DFT results

Q: What does DFT-PBEsol give for ZnCaSrN2 [No. 63]?
A: The mean distance from Sr to its 5 nearest neighbours is 2.610 Å.

Q: What does revPBE+D3(BJ) give for Ca4S3O [No. 221]?
A: The mean electron effective mass is 0.43 m_e.

Q: What does DFT-PBE give for NaI [No. 225]?
A: The shear modulus (Hill average) is 8.36 GPa, the Young's modulus (Hill average) is 21.19 GPa, the elastic constant C11 is 29.68 GPa, the elastic constant C12 is 7.92 GPa and the elastic constant C44 is 7.00 GPa.
In experiments on it, the shear modulus is 8.5 GPa (cubic, polycrystal, 293 K), the Young's modulus is 22 GPa, the C11 is 30.1 GPa (at 300 K, on a single crystal), the C12 is 8.8 GPa (NaCl structure, single crystal, 298 K, adiabatic, ultrasonic) and the C44 is 7.36 GPa (rocksalt).

Task: estimate the DFT-PBEsol result for antifluorite Rb2S [No. 225].
Answer: lowest optical phonon at the zone centre (negative if imaginary) 82.34 cm⁻¹, mean lattice thermal conductivity at 300 K 2.499 W/(m K) and mean lattice thermal conductivity at 300 K with a single isotope of each element 2.513 W/(m K)

Q: What does revPBE give for B11 AgTi (biaxially strained by +1.5% in the (001) plane)?
A: The density of states within about 0.2 eV of the Fermi level is 0.454 states/eV per atom and the mean in-plane stress, positive in tension is 1.875 GPa.

Task: estimate the AM05 result for B2 PdCu [Pm-3m] (remark: without LO-TO splitting).
Answer: highest zone-center phonon frequency 224 cm-1

Q: What does PET-OMAD-S (machine-learned potential) give for Hg3STe2 [No. 119]?
A: The volume is 31 Å³/atom.

Q: What does WC give for ZnCuSTe [No. 160] (remark: doubtful: it includes the strain energy of another functional's geometry)?
A: The formation energy is -0.2 eV/atom.